Crystal & Symmetry & Functional & Volume [Å³/atom] & measured \\
\hline
Bi3O2S3 & I4/mmm & r2SCAN+D4 & 21 & volume = 20.31 Å³/atom (diffraction) \\
Sc$_{6}$N$_{5}$ & C2/m, no. 12 & LDA & 12 & - \\